* InGa3Te2Se2 (No. 156): r²SCAN+D3(BJ) calculated largest gap near EF 0.812 eV, calculated highest occupied to lowest unoccupied eigenvalue gap 0.812 eV
* SnGeS2Se2 (No. 6): SCAN calculated largest gap near EF 0.470 eV, calculated highest occupied to lowest unoccupied eigenvalue gap 0.470 eV
* ordered CdS0.6Se0.4 (No. 160), In substituting for Cd (site 1 of 5), x_In = 6.67%: revPBE+D3(BJ) (remark: doubtful: the moment doesn't fit the electron count, so bands are partly filled on this k-mesh) calculated largest gap near EF 0.660 eV, calculated highest occupied to lowest unoccupied eigenvalue gap 0.000 eV
* zinc-blende AlP (F-43m): DFT-HSE06 calculated largest gap near EF 2.294 eV, calculated highest occupied to lowest unoccupied eigenvalue gap 2.294 eV [experiment: band gap 2.43 eV]
* Al3NO3 (No. 166): HSE06@PBE calculated largest gap near EF 5.776 eV, calculated highest occupied to lowest unoccupied eigenvalue gap 5.776 eV
* A-type La2O3, neutral O vacancy defect (6-fold site), 30 atoms/cell: DFT-PBE calculated largest gap near EF 3.084 eV, calculated highest occupied to lowest unoccupied eigenvalue gap 0.461 eV [experiment: undoped La2O3 (P-3m1): band gap 5.5 eV (optical edge)]
* Mg2SnGeO6 (No. 146), neutral O vacancy defect (site 2 of 2), 40 atoms/cell: DFT-HSE06 calculated largest gap near EF 3.251 eV, calculated highest occupied to lowest unoccupied eigenvalue gap 3.251 eV
* GeC3O8 (C2): B3LYP calculated largest gap near EF 6.556 eV, calculated highest occupied to lowest unoccupied eigenvalue gap 6.556 eV
* quartz-type GeO2, N substituting for O, x_N = 5.56%: HSE06@PBE (remark: doubtful) calculated largest gap near EF 3.216 eV [experiment: undoped GeO2 (hexagonal, quartz type, P3121): band gap 6.6 eV]
* Ba2LaTaO6 (R-3): HSE06@PBE calculated largest gap near EF 5.364 eV, calculated highest occupied to lowest unoccupied eigenvalue gap 5.364 eV
* Na4OBr2 (No. 139): DFT-PBE calculated largest gap near EF 2.084 eV, calculated highest occupied to lowest unoccupied eigenvalue gap 2.084 eV
* InGaAlP3 (No. 44), neutral In vacancy defect, 30 atoms/cell: DFT-r2SCAN calculated largest gap near EF 1.269 eV, calculated highest occupied to lowest unoccupied eigenvalue gap 0.000 eV